First-principles data

DFT (LDA) predicts that post-perovskite SnCaO₃ has a volume of 11.7 Å³/atom. In the lab, SnCaO3 (Pm-3m) shows a volume of 10.97 Å³/atom (diffraction). DFT-HSE06 predicts that rhombohedral LaK₂RbBr₆ (space group #146) has a calculated energy band gap of 5.76 eV. rVV10 predicts that ZnThBr6 (space group C2/m) has a lowest optical-branch frequency at the BZ center (negative for an imaginary mode) of 40.97 cm-1. r2SCAN+D3(BJ) predicts that monoclinic Pt₂ZrS₂Se₄ (space group #12) has a volume of 21.9 Å³/atom. DFT-r2SCAN predicts that GaNbO4 (space group Pnc2) (remark: without LO-TO splitting) has a top zone-centre optical mode of 854 cm-1. GFN1-xTB (tight binding) gives orthorhombic PbSi₃CGe₃ (space group #25) (+1.2% biaxial strain parallel to (100)) (remark: without LO-TO splitting) a top zone-centre optical mode of 714 cm-1. DFT-r2SCAN predicts that cubic SnAgPdZr (space group #216) has a lowest optical-branch frequency at the BZ center (negative for an imaginary mode) of 94.02 cm-1. DFT-PBEsol gives FeB-type HfSi (space group #62) a formation energy of -0.90 eV/atom. Experiment gives HfSi (Pnma) a formation enthalpy of -0.737 eV/atom (298 K).